{"formula": "EuRu2As2", "sg": "I4/mmm, #139", "lab value": "saturation moment per atom = 1.352 μB (polycrystal, 2 K, SQUID magnetometry in 10 kOe)", "xc": "r2SCAN meta-GGA", "maximum atomic magnetic moment μ_max [μB]": 6.82, "magnetisation μ_0M [T]": 0.86, "modulus of the electron spin polarization P(E_F) [%]": 32, "energy gain of the FM state over the most stable alternative spin configuration [meV per magnetic atom]": 11}
{"formula": "1 µm of GaAs, doped to 1e15 cm⁻³", "xc": "VASP (mBJ)", "reverse breakdown voltage V_BR [V]": 33.3, "electron drift velocity under breakdown conditions [10⁷ cm/s]": 0.499, "field at which the hole impact ionization coefficient reaches 10⁴ cm⁻¹ [MV/cm]": 0.341}
{"formula": "tetragonal zinc phosphide", "lab value": "band gap = 1.5 eV (300 K, direct)", "xc": "HSE06 hybrid DFT", "computed direct gap E_g^dir [eV]": 1.22}
{"formula": "RbPtGe2Sb", "sg": "I4mm, #107", "xc": "r2SCAN+rVV10", "formation energy from the elements [eV/atom]": -0.33}
{"formula": "CrRh2Te4", "sg": "C2/m, #12", "xc": "r2SCAN+rVV10", "net spin moment [μB per atom]": 0.00}
{"formula": "Pt5Si", "sg": "I4/mcm", "case": "(001) surface", "xc": "r2SCAN meta-GGA", "work function φ [eV]": 5.52}
{"formula": "TlGaF6", "sg": "R-3, #148", "xc": "r2SCAN+rVV10", "remark": "or more", "interband spacing to the next-higher band at the electron band edge [eV]": 5.00, "smallest splitting between the lowest and next conduction bands near the conduction band minimum [eV]": 5.00}
{"formula": "C-polar (111) surface of zinc-blende SiC at +0.8% applied strain with CN at two-thirds of the sites and hydrogen at the rest", "xc": "DFT (PBEsol)", "remark": "counted from the hydrogen-terminated face", "change in surface stress (Δf) [N/m]": -0.765}
{"formula": "LaIrSb", "sg": "Pnma", "case": "(100) surface", "xc": "r2SCAN+rVV10", "surface energy σ [J/m^2]": 1.19}
{"formula": "barium indate (Ba2In2O5)", "sg": "Ima2, #46", "lab value": "optical gap = 2.94 eV (at an unstated temperature, by diffuse reflectance spectroscopy, on a polycrystal)", "xc": "r2SCANh", "computed bandgap energy [eV]": 2.13}
{"formula": "zinc-doped GaAs with a dopant concentration of 10^18 cm⁻³, grown at 650 °C and anion share 0.5", "xc": "Our DFT code (r2SCAN)", "remark": "in holes, at the solubility limit", "base-10 logarithm of the doping limit per cm³": 20.41}
{"formula": "Al2O3: the α-Al2O3(0001) surface with 2 F, 2 O and 2 H added, structure 77cd16", "xc": "Our DFT code (PBEsol)", "energy difference ΔE with respect to the starting configuration [eV]": -2.55}
{"formula": "alpha-germanium selenide", "sg": "Pnma, #62", "lab value": "band gap = 1.1 eV (orthorhombic distorted rocksalt)", "xc": "HSE06 hybrid DFT", "computed bandgap energy [eV]": 0.85}
{"formula": "Br|Ge2|F at −1% strain with 5×10¹² electrons per cm²", "xc": "VASP (PBE, rigid bands)", "Stark-induced change in the band gap [meV]": -23, "capacitive equivalent thickness [nm]": 1.86}
{"formula": "ErNiC2", "sg": "Amm2, #38", "xc": "r2SCAN meta-GGA", "calculated density [g/cm³]": 8.85, "decomposition energy ΔE_d (compound minus competing phases) [meV atom⁻¹]": -70, "total DOS at the Fermi energy [per eV per atom]": 0.24}
{"formula": "MgHg2", "sg": "I4/mmm", "case": "(110) surface", "xc": "DFT (PBE)", "work function φ [eV]": 3.92}
{"formula": "Hg5Ga2Te8", "sg": "P-4m2", "lab value": "Hg5Ga2Te8 (sphalerite type, F-43m): density = 7.3305 g/cm³ (X-ray density)", "xc": "DFT (PBE)", "calculated density [g/cm³]": 6.67, "E_coh [eV/atom]": 1.86, "total DOS at the Fermi energy [per eV per atom]": 0.08}
{"formula": "LiSr3SbO6", "sg": "R-3c", "xc": "r2SCAN meta-GGA", "calculated density [g/cm³]": 5.23, "decomposition energy ΔE_d (compound minus competing phases) [meV atom⁻¹]": -52, "E_coh [eV/atom]": 5.03}
{"formula": "Y5Ni2Bi", "sg": "I4/mcm, #140", "xc": "r2SCAN meta-GGA", "calculated density [g/cm³]": 6.39, "E_coh [eV/atom]": 4.50, "total DOS at the Fermi energy [per eV per atom]": 0.851}
{"formula": "CuGaI2", "sg": "P3m1", "xc": "HSE06+D3", "net spin moment [μB per atom]": 0.00}
{"formula": "CsSb4O6I", "sg": "P6/mmm, #191", "xc": "r2SCAN+rVV10", "formation energy from the elements [eV/atom]": -1.47}
{"formula": "barium zincate (BaZnO2)", "sg": "Pnma, #62", "xc": "r2SCAN meta-GGA", "net spin moment [μB per atom]": 0.00}
{"formula": "Ni5Cu2", "sg": "C2/m, #12", "xc": "r2SCAN meta-GGA", "formation energy from the elements [eV/atom]": 0.03}
{"formula": "Ba in Al18Ga18N36", "xc": "VASP (PBE+U)", "E_t − E_v [eV]": 1.503, "classical barrier for hole capture [eV]": 0.550, "DLTS T_max [K]": 774, "radiative capture coefficient C_n [10⁻¹³ cm³/s]": 0.141}
{"formula": "Ca2Zr3N4", "sg": "R-3m, #166", "xc": "r2SCAN meta-GGA", "atomic volume [Å³ per atom]": 14.8}
{"formula": "MgIr2B2", "sg": "Fddd, #70", "xc": "r2SCAN meta-GGA", "formation energy from the elements [eV/atom]": -0.49}
{"formula": "gallium dichloride (GaCl2)", "sg": "Pnna, #52", "lab value": "density = 2.74 g/cm³", "xc": "r2SCAN meta-GGA", "calculated density [g/cm³]": 2.81, "decomposition energy ΔE_d (compound minus competing phases) [meV atom⁻¹]": 14, "E_coh [eV/atom]": 2.97}
{"formula": "CsZr2Ti2N5", "sg": "R-3m, #166", "xc": "a learned potential, on a structure that the potential relaxed and DFT didn't", "MLIP-relaxed volume (no DFT relaxation) [Å³ per atom]": 12.80, "MLIP formation energy (MLIP-relaxed structure, no DFT relaxation) [eV/atom]": -1.423, "ΔE_MLIP vs. competing phases (MLIP-relaxed, not DFT-relaxed) [meV atom⁻¹]": 90}
{"formula": "MgAuIn", "sg": "P-62m, #189", "xc": "r2SCAN meta-GGA", "calculated density [g/cm³]": 9.24, "decomposition energy ΔE_d (compound minus competing phases) [meV atom⁻¹]": 46, "E_coh [eV/atom]": 2.92, "total DOS at the Fermi energy [per eV per atom]": 0.31}
{"formula": "HfO2: polar orthorhombic HfO2 with 1 Si added, and 1 Hf and 2 O removed, in charge state +2, structure 56247e", "xc": "Our DFT code (PBEsol)", "energy difference ΔE with respect to the starting configuration [eV]": -0.34}
{"formula": "Ca3V2O8", "sg": "C2/c", "xc": "r2SCAN meta-GGA", "self-trapping energy of the electron polaron [eV]": 0.87, "separation between the self-trapped electron level and the bottom of the conduction band [eV]": 1.94, "depth of the small electron polaron state localised on vanadium [eV]": 1.94}
{"formula": "δ-rubidium lead iodide", "xc": "r2SCAN+rVV10", "calculated density [g/cm³]": 5.28, "decomposition energy ΔE_d (compound minus competing phases) [meV atom⁻¹]": -15, "E_coh [eV/atom]": 2.81}